{"compound": "Cu2HgGeSe2Te2", "space_group": "Fmm2", "method": "PET-OMAD-S (machine-learned potential)", "E_form [eV atom⁻¹]": -0.14}
{"compound": "Co3Ge2", "space_group": "R-3m", "method": "MACE-MPA-0 (machine-learned potential)", "V/N [A^3/atom]": 13.0}
{"compound": "KRhSe2", "space_group": "R-3m", "method": "HSE06", "calculated band-gap energy [eV]": 1.80}
{"compound": "AsCa2Cs2Sb", "space_group": "P4mm", "method": "PBEsol", "remark": "doubtful: two programs disagree under PBEsol", "directional harmonic mean hole mass ⟨1/mh*⟩⁻¹ [m_e]": 1.539}
{"compound": "AuCu I", "system": "-1% strain applied along the [100] axis", "method": "r2SCAN", "softest optical mode frequency at q = 0 (negative if unstable) [1/cm]": 133.8}
{"compound": "AgCdAsO4", "space_group": "I-4", "method": "HSE06", "calculated min. direct gap [eV]": 2.911}
{"compound": "CoGeMnZr", "space_group": "F-43m", "system": "(001) in-plane biaxial strain of +3%", "method": "SevenNet-0 (machine-learned potential)", "V/N [A^3/atom]": 14.4}
{"compound": "copper scandium oxide", "space_group": "C2/m", "method": "r2SCAN", "incompressibility [GPa]": 150}
{"compound": "Ba2BiI", "space_group": "R-3m", "method": "SG4", "elastic-constant Debye temperature TD [K]": 133.6}
{"compound": "C2Hf3N2Ti", "space_group": "Cmmm", "method": "PBEsol", "V/N [A^3/atom]": 11.3}
{"compound": "Li2CdSiS2Te2", "space_group": "Fmm2", "method": "TASK", "calculated band-gap energy [eV]": 1.87}
{"compound": "Au2K2SSe3", "space_group": "Amm2", "method": "PBEsol", "softest optical mode frequency at q = 0 (negative if unstable) [1/cm]": 19.98}
{"compound": "Al3InNP2As", "space_group": "Pm", "method": "LDA", "formation energy referenced to the Pm phases of Al4NP2As and In4NP2As [meV/atom]": 23.48}
{"compound": "CaIrLaZn", "space_group": "Amm2", "method": "PBEsol", "incompressibility [GPa]": 63}
{"compound": "CHf2Zr2", "space_group": "P4/mmm", "method": "PBEsol", "shear modulus (VRH average) [GPa]": 63.87, "aggregate Young's modulus Y (VRH) [GPa]": 166.6, "C11 [GPa]": 230.3, "C12 [GPa]": 102.1, "C13 [GPa]": 97.64, "C33 [GPa]": 220.3}
{"compound": "AuPt5", "space_group": "P4/mmm", "system": "P = 10 GPa", "method": "r2SCAN", "volume change [%]": -3.617}
{"compound": "IrMg2Pd", "space_group": "Fm-3m", "method": "r2SCAN", "V/N [A^3/atom]": 15.1}
{"compound": "BeZnS2", "space_group": "P-4m2", "method": "PBEsol", "remark": "without LO-TO splitting", "highest phonon wavenumber at q = 0 (without LO–TO splitting) [1/cm]": 566}
{"compound": "Rh4SbAs3Se4", "space_group": "R3", "method": "PBEsol", "directional harmonic mean hole mass ⟨1/mh*⟩⁻¹ [m_e]": 0.339, "shear modulus (VRH average) [GPa]": 83.69, "aggregate Young's modulus Y (VRH) [GPa]": 210.7, "maximum phonon frequency at Γ (simulation cell) [1/cm]": 281.8, "formation energy referenced to the P213 phases of RhSbSe and RhAsSe [meV/atom]": 19.69, "isotropic Poisson ratio (VRH)": 0.259}
{"compound": "AsBIn3Sb3", "space_group": "R3m", "method": "r2SCAN", "electronic DOS in a window of about ±0.2 eV centered on the Fermi energy [states/eV per atom]": 0.069}
{"compound": "BaCuSeF", "space_group": "P4/nmm", "method": "DD-RSH-CAM", "calculated min. direct gap [eV]": 3.338, "experimental value": "band gap 3.0 eV (optical measurement)"}
{"compound": "B2GeNb4Sn", "space_group": "P-6m2", "method": "PBEsol", "E_form [eV atom⁻¹]": -0.53}
{"compound": "AlB8TaTi2", "space_group": "P6/mmm", "method": "PBEsol", "remark": "without LO-TO splitting", "highest phonon wavenumber at q = 0 (without LO–TO splitting) [1/cm]": 908}
{"compound": "Mg2ScCu", "space_group": "P4mm", "method": "PBEsol", "remark": "without LO-TO splitting", "highest phonon wavenumber at q = 0 (without LO–TO splitting) [1/cm]": 244}
{"compound": "OS2W", "space_group": "P6/mmm", "method": "r2SCAN", "electronic DOS in a window of about ±0.4 eV centered on the Fermi energy [states/eV per atom]": 0.344, "maximum phonon frequency at Γ (simulation cell) [1/cm]": 536.9}
{"compound": "Mo", "space_group": "Im-3m", "method": "LAK", "electronic DOS in a window of about ±0.2 eV centered on the Fermi energy [states/eV per atom]": 0.541, "mean Fermi velocity ⟨vF⟩ [10⁵ m/s]": 8.155, "ħω_p (directional average) [eV]": 8.080, "direction-averaged ρλ [10⁻¹⁶ Ω m²]": 6.916, "experimental value": "plasma energy 7.5 eV; Mo (Im-3m): product of resistivity and mean free path 7.7 10⁻¹⁶ Ω m² (film, 295 K, by Fuchs' model, Fuchs-Sondheimer fit of resistivity against thickness)"}
{"compound": "Br3ClNaOV", "space_group": "P1", "method": "rVV10", "remark": "without LO-TO splitting", "highest phonon wavenumber at q = 0 (without LO–TO splitting) [1/cm]": 852}
{"compound": "Au2Mg3", "space_group": "R-3m", "method": "PET-MAD-S 1.6 (machine-learned potential)", "C11 [GPa]": 64.06, "C12 [GPa]": 44.33, "C13 [GPa]": 54.73, "C33 [GPa]": 120.5, "C44 [GPa]": 27.30}
{"compound": "In5NP4", "space_group": "Imm2", "method": "GFN1-xTB (tight binding)", "softest optical mode frequency at q = 0 (negative if unstable) [1/cm]": 47.52}
{"compound": "IrLiNb", "space_group": "P-62m", "system": "keeping the NbIrZn lattice", "method": "HSE12s", "calculated band-gap energy [eV]": 0.00}
{"compound": "GaNbO4", "space_group": "I-4", "system": "+2% uniaxial strain along [110], other dimensions held", "method": "DD-RSH-CAM", "calculated band-gap energy [eV]": 9.38}
{"compound": "BGa5P6", "space_group": "Pmm2", "method": "PBEsol", "remark": "doubtful", "average high-frequency dielectric constant": 10.91, "κl,avg (300 K) [W/m-K]": 34.44, "Tr(κL)/3 at 300 K with zero isotopic mass variance [W/m-K]": 35.89, "directionally averaged long-wavelength refractive index": 3.304}